Calculated properties

full-Heusler Ni2ZrIn by r²SCAN → line resistivity at 8 nm linewidth and 300 K (square cross-section, r2SCAN) 52.9 μΩ-cm
TlNbO3 (Pm-3m) by r²SCAN → ρ_calc 8.62 g cm⁻³, E_compound − E_competing phases 92 meV per atom, cohesive energy 5.64 eV/atom
orthorhombic zinc(II) chloride by r2SCAN+rVV10 (remark: without LO-TO splitting) → maximum zone-center phonon frequency (no LO-TO splitting) 315 cm^-1
La3Po4 (I41/amd) by r²SCAN (remark: the magnetic order is undecided) → magnetic moment 0.11 μ_B/atom
AgCuS (copper silver sulfide) (Cmcm) by HSE → optical permittivity ε_opt 7.14, minimum optical phonon frequency at q = 0 35 cm^-1, maximum zone-center phonon frequency with LO-TO splitting 329 cm^-1
AgAu5 (P4/mmm) by r²SCAN → magnetic moment 0.00 μ_B/atom
ZnGa2GeO6 (Pna21) by r²SCAN → magnetic moment 0.00 μ_B/atom
Ca4F7 (Immm) by G0W0 with the Bethe-Salpeter equation (from r2SCAN) → calculated optical band gap (G0W0-BSE) 1.73 eV, energy of the lowest-lying direct excitonic state at the G₀W₀+BSE level 1.73 eV, calculated E_b of the optical-gap exciton 1.03 eV
TaO(PO4) (tantalum oxide phosphate) (P4_1) by r²SCAN → low-frequency dielectric constant 22.8
NaCaAs (F-43m), temperature: 300, mass of: As, mass: 209.0 by Boltzmann equation in r2SCAN, with As's mass set to 209 → r2SCAN Boltzmann-transport lattice thermal conductivity κ_lat at 300 K, averaged over x, y and z, with the mass of one element artificially changed 6.09 W m-1 K-1, largest eigenvalue of κ_lat (r2SCAN, phonon BTE, T = 300 K, one element's mass altered) 6.09 W m-1 K-1, κ_lat along the lowest-conductivity axis (T = 300 K, BTE, r²SCAN, mass of one atomic species changed) 6.09 W m-1 K-1, κ_lat anisotropy ratio (max/min) at 300 K from the r2SCAN phonon BTE with mass substitution on a single element 1.00, κ_lat (avg., isotopically pure, 300 K, r2SCAN-BTE, mass of one element modified) 6.11 W m-1 K-1, r²SCAN BTE mode-averaged phonon linewidth normalized by frequency at 300 K with mass substitution on one element 1.9 %
SnGeO3 (R-3) by r²SCAN → electron band mass 1.05 mₑ
Hg3GeS2F6 (P-3m1) by HSE → calculated band-gap energy 4.25 eV
CsTl3Te2 (P3m1) by r2SCAN+rVV10 → magnetic moment 0.00 μ_B/atom
CuSnTaS5 (P2_1/m) by r2SCAN+rVV10, averaged at 300 K → average effective mass of holes 1.32 mₑ
LiLa2SbO6 (P21/c) by r²SCAN → magnetic moment 0.00 μ_B/atom
Ba2Ca2TlBi (P4mm) by r²SCAN → magnetic moment 0.00 μ_B/atom
MgPd2Cu (I4/mmm) by anisotropic Eliashberg theory in PBEsol → anisotropic Eliashberg T_c 0.0 K
LiCa4Al3N6 (C2) by r²SCAN → magnetic moment 0.00 μ_B/atom
Ca3PdS4 (C2/m) by r2SCAN+rVV10 → magnetic moment 0.00 μ_B/atom
BiAlS3 (Ama2) by r2SCAN+rVV10 → electron band mass 0.52 mₑ
MgAl2F8 (C222) by r²SCAN → optical permittivity ε_opt 1.75
BeAlWN3 (P3m1) by r²SCAN → cell volume per atom 9.3 Å³/atom
β-tin difluoride (P2_12_12_1) by r2SCAN+rVV10 → cell volume per atom 17.0 Å³/atom [experiment: volume 18.11 Å³/atom (diffraction)]
Sc2ON (I4_1/amd) by GGA-PBEsol → cell volume per atom 10.9 Å³/atom
YTiO3Br (C2/m) by r²SCAN → ρ_calc 4.65 g cm⁻³, E_compound − E_competing phases -5 meV per atom, cohesive energy 6.39 eV/atom
CaSnP2 (I-42d) by r²SCAN → electron band mass 0.88 mₑ
AcTcSi (P4/nmm) by r²SCAN → ρ_calc 8.24 g cm⁻³, E_compound − E_competing phases -4 meV per atom, cohesive energy 5.36 eV/atom, DOS(E_F) 0.69 per eV per atom
ZrTaRu2 (Fm-3m) by r²SCAN → calculated band-gap energy 0.00 eV
Na2S (disodium sulfide) (P6_3/mmc) by r2SCAN+rVV10 → calculated Kane energy at the minimum direct band gap 2.26 eV
TiGeO4 (Cmmm) by r²SCAN → cell volume per atom 9.9 Å³/atom
h-boron nitride (P6_3/mmc) by the Bethe-Salpeter equation (on r2SCAN's bands) → total oscillator strength of the first bright excitonic transition 25.63 per nm³, ΔE_ST 117.7 meV, Bethe-Salpeter binding energy E_b of the first singlet exciton 0.956 eV, energy separation from S_1 to the first bright excitonic state 83 meV [experiment: exciton binding energy 130 meV, or 0.13 eV (hexagonal)]
Mg2Be2P2S (R-3m) by r²SCAN → magnetic moment 0.00 μ_B/atom